Calculated properties

According to GGA-PBEsol, neutral V(F) (site 1 of 3) in MgSnFeF6 in C2 (27-atom cell) has a computed widest band gap in the vicinity of the Fermi level of 0.587 eV and a computed HOMO-LUMO energy gap ΔE_HL of 0.172 eV. At the rMS-RPBEl level, neutral F(i) in ordered BiSbSe1.5Te1.5 in C2/m (30-atom cell) shows a computed widest band gap in the vicinity of the Fermi level of 0.445 eV and a computed HOMO-LUMO energy gap ΔE_HL of 0.000 eV. At the HSE level, Pd(Y) (site 1 of 2) in cubic Y2O3 in Ia-3 (1 in 16) (remark: doubtful) shows a computed widest band gap in the vicinity of the Fermi level of 2.536 eV. As measured, undoped Y2O3 (Ia-3) has a band gap of 5.6 eV (approximate value). According to PBE0, Cs2PtP2 in C2/c has a computed widest band gap in the vicinity of the Fermi level of 2.127 eV and a computed HOMO-LUMO energy gap ΔE_HL of 2.127 eV. According to HSE12s, Te(Mg) in bridgmanite (MgSiO3) (1 in 8) has a computed widest band gap in the vicinity of the Fermi level of 3.430 eV and a computed HOMO-LUMO energy gap ΔE_HL of 3.430 eV. Experimentally, undoped MgSiO3 (enstatite, Pbca) has a band gap of 8.8 eV (300 K, normal-incidence specular reflectance). According to r²SCAN+rVV10, SrB4O7 in Pmn21 has a computed widest band gap in the vicinity of the Fermi level of 8.034 eV and a computed HOMO-LUMO energy gap ΔE_HL of 8.034 eV. In experiments on it, the optical gap is 10.33 eV (orthorhombic Pmn21, optical absorption edge). At the HSE level, Au(Ag) in KAgF6 in R-3m (1 in 4) shows a computed widest band gap in the vicinity of the Fermi level of 3.020 eV and a computed HOMO-LUMO energy gap ΔE_HL of 3.020 eV. According to revPBE0, neutral V(Te) (site 4 of 7) in Cd2Zn5Te7 in R3m (42-atom cell) (remark: doubtful: the k-mesh, or the interpolation on it, may be too coarse) has a computed widest band gap in the vicinity of the Fermi level of 2.442 eV and a computed HOMO-LUMO energy gap ΔE_HL of 2.442 eV. According to HSE, neutral V(Cd) (site 6 of 8) in ordered CdSe0.25Te0.75 in Pm (32-atom cell) (remark: doubtful: the run may have ended in a false, metastable or unconverged electronic or spin state) has a computed widest band gap in the vicinity of the Fermi level of 1.259 eV and a computed HOMO-LUMO energy gap ΔE_HL of 0.000 eV. At the PBE0 level, Al(Ga) (next to 1 As and 3 Sb) in In5Ga2AsSb6 in Cm (1 in 6) shows a computed widest band gap in the vicinity of the Fermi level of 0.327 eV and a computed HOMO-LUMO energy gap ΔE_HL of 0.327 eV. According to r²SCAN, Zn(Bi) in eulytite (Bi4Si3O12) (1 in 8) has a computed widest band gap in the vicinity of the Fermi level of 4.505 eV and a computed HOMO-LUMO energy gap ΔE_HL of 0.000 eV. In experiments on undoped Bi4Si3O12 (I-43d), the optical gap is 4.35 eV (single crystal, transmission cut-off wavelength). According to RS-DDH, neutral V(As) (site 3 of 6) in InAl2As3 in P3m1 (36-atom cell) has a computed widest band gap in the vicinity of the Fermi level of 0.212 eV, a computed HOMO-LUMO energy gap ΔE_HL of 0.000 eV and a maximum site-projected spin moment of 0.081 μ_B.